DFT results

Ba2HfPbO6 in P4/mmm / DFT (PBEsol) / calculated E_g 0.46 eV
Rb2SbCl6 in Fm-3m, (111) surface, thickness t = 5.8 Å / optB88-vdW / calculated E_g 0.00 eV
Sn8AuPd in C222, (100) surface, thickness t = 9.9 Å / DFT (PBE) / mean distance to the closest neighbouring atom 2.771 Å / distance between the top and bottom atomic planes of the slab 8.991 Å / minimum distance between any two atoms 2.711 Å
spinel tin nitride in Fd-3m, neutral missing tin atom (v_Sn) (6-fold site), supercell size: 28 atoms / hybrid DFT (HSE06) / calculated energy separation between the highest filled and lowest empty states 0.000 eV / cell spin magnetic moment 4 μB / largest single-site spin moment (m_max) 0.539 μB
TiSnS4 in Imma, (110) surface, 7.5 Å film / hybrid DFT (HSE06) / calculated minimum direct energy gap 1.403 eV
ZnHgTe2 in R3m, (11-20) surface, thickness t = 6.7 Å / HSEsol / calculated minimum direct energy gap 1.782 eV
KZnBi in P4/nmm, neutral Bi-on-Zn antisite, 24-atom cell, from the pure elements / DFT (PBEsol) (remark: doubtful) / ΔE_f 0.66 eV
SnGeBr2I2 in P2/m, sheet, 2 layers / r2SCAN+rVV10 / EA 4.11 eV
Hf3CN2 in P-3m1, carbon-site silicon (Si_C), 1/4 substitution / DFT-LDA / a-axis length 3.235 Å / c lattice constant 7.884 Å / average distance from the dopant site to its 6 nearest neighbors 2.410 Å / relative change in volume per atom 4.139 %
alpha-cristobalite silica / DFT-LDA / average volume per atom 14.1 Å3/atom; vs measured: volume = 14.36 Å³/atom (301 K, diffraction)
Cd2I3Cl in R-3m, free-standing 2D crystal, 1-layer / optB86b-vdW / calculated minimum direct energy gap 2.196 eV
In3P2As in P3m1, (11-20) surface, 6.3 Å film / DFT-LDA / EA 4.79 eV
TiW in Cmmm / PET-OMAD-S (machine-learned potential) / average volume per atom 15.6 Å3/atom
Al2IrMg in Fm-3m / DFT (PBEsol) / density of states N(E) averaged over approximately E_F ± 0.4 eV 0.242 states/eV per atom
PtSn4-type Sn4Ir, (110) surface, thickness t = 5.6 Å / DFT (r2SCAN) (remark: doubtful: it includes the strain energy of another functional's geometry) / surface energy γ 0.58 J m⁻²
VW2HfO8 in Pmm2 / DFT (PBEsol) (remark: doubtful) / average volume per atom 17.5 Å3/atom
ZnMgO2 in P4/mmm, (110) surface, thickness t = 10.7 Å / vdW-DF-C09 / ionization energy 4.58 eV
D019 InTi3 / DFT (PBE) (remark: doubtful: it includes the strain energy of another functional's geometry) / enthalpy of formation -0.12 eV atom⁻¹
SiCO4 in Cc, (010) surface, thickness t = 3.9 Å / PBE0@PBE / EA 1.29 eV
SnGeSiN4, film with its surfaces parallel to the (100) planes, thickness ≈ 14 Å, indices referred to the ordered cell, Zr substituted for the outermost Sn / DFT (r2SCAN) / E_vac − E_F 4.04 eV
AlCr2B2 in Cmmm, aluminum-site gallium (Ga_Al), at a (100) biaxial strain of +1% (ordered structure's axes), site fraction 1/5 / DFT (PBEsol) / energy of substitution 0.67 eV
zinc-blende cadmium sulfide in F-43m, (110) surface, thickness t = 10.3 Å / PW91 / EA 4.34 eV; vs measured: CdS (P63mc): electron affinity = 4.5 eV
In2GaP2Sb in P3m1, neutral In vacancy (next to 1 P and 3 Sb), 24-atom cell / DFT (PBEsol) / average outward displacement of the defect's nearest neighbors -0.472 Å / largest displacement of a host atom 0.559 Å
ZnPdMg4 in C2/m, (100) surface, thickness t = 10.0 Å / DFT (PBEsol) / E_vac − E_F 2.68 eV
Pt3Ru5 in Pmm2, neutral missing ruthenium atom (v_Ru) (site 1 of 5), in the platinum-rich limit, using a cell of 32 atoms / DFT (r2SCAN) (remark: doubtful: it includes the strain energy of another functional's geometry) / ΔE_f 1.91 eV
Ti2CGe MAX phase, carbon-site silicon (Si_C), Si doping level: 12.5% / DFT (r2SCAN) / density of states N(E) averaged over approximately E_F ± 0.4 eV 0.415 states/eV per atom
Ni6Al7In2 in R3 / DFT (PBE) / enthalpy of formation -0.49 eV atom⁻¹
TiIn2MnO6 in P-6m2, indium-site lead (Pb_In), 1/6 substitution / DFT-LDA / a-axis length 3.345 Å / c lattice constant 11.99 Å / average distance from the dopant site to its 6 nearest neighbors 2.490 Å / relative change in volume per atom 2.200 %
zinc-blende tin carbide, (110) surface, H-terminated 7.1 Å slab / DFT (PBEsol) / ionization energy 4.56 eV
Zn2SeS in Pmn2_1, (100) surface, thickness t = 3.9 Å / DFT (PBE) / ionization energy 6.22 eV
Al3PAsSb in Cm / DFT (PBEsol) / a-axis length 13.51 Å / b lattice parameter 4.075 Å / c lattice constant 5.754 Å / crystallographic density D_x 3.577 g cm⁻³ / mean distance to the closest neighbouring atom 2.435 Å / conventional-cell β 115.2 °
Cd4MgSe3Te2 in R3m, (11-20) surface, thickness t = 6.6 Å / DFT (PBEsol) / ionization energy 5.51 eV